DFT results

Task: estimate the r²SCAN+rVV10 result for the (061) surface of ThTe2S in Cmcm (remark: perhaps lowered by a distortion).
Answer: γ_surf 0.26 J/m2

Task: estimate the HSE06 with independent particles result for orthorhombic CsFeF6 in #65 (wavelength: 193).
Answer: linear absorption coefficient at a wavelength of 193 nm from HSE06 hybrid-functional bands 63.14 per μm, independent-particle optical dielectric constant from the HSE06 band structure 2.89 and Vd (HSE06 bands) 15.8

Task: estimate the Boltzmann equation in r²SCAN result for α-Si3N4 in #159 (temperature: 300).
Answer: r2SCAN direction-averaged lattice thermal conductivity κL at 300 K 148.2 W/m·K, 300 K lattice thermal conductivity (LTC) in the lowest-κ direction from r2SCAN Boltzmann transport calculations 132.75 W/m·K, κL,max/κL,min at 300 K (r2SCAN, BTE) 1.35, average phonon broadening relative to mode frequency at 300 K from the BTE with the r2SCAN functional 0.18 % and off-diagonal share of the lattice thermal conductivity at 300 K from r2SCAN Boltzmann transport 0.37 %
Measurements on it find a thermal conductivity of 59 W/(m K) (300 K).

Task: estimate the r2SCAN meta-GGA result for monoclinic K4Ba2Y2Se6IBr in #6.
Answer: volume 33.5 Å^3/atom

Task: estimate the r²SCAN+rVV10 result for the (11-20) rhombohedral ZnSi2Te surface in #160.
Answer: electron work function 4.76 eV

Task: estimate the r²SCAN+rVV10 result for rhombohedral InSiTe3 in #148 (temperature: 300).
Answer: κph ∥ c (300 K, BTE, r2SCAN) 0.83 W/m·K
As measured, InSiTe3 (P-3) has a thermal conductivity of 0.75 W/(m K) (polycrystal, 95% dense, 295 K, laser flash).

Q: What does r²SCAN+rVV10 give for orthorhombic NbPo3 in #63?
A: The elastic shear modulus is 22 GPa and the modulus of elasticity in tension is 56 GPa.

Task: estimate the r²SCAN's bands fitted to HSE06's (without spin-orbit coupling) result for Na3As in Fm-3m (temperature: 600, bands: hse06, doping: 21).
Answer: HSE06 bandgap used in the calculation (negative if the bands overlap) 0.89 eV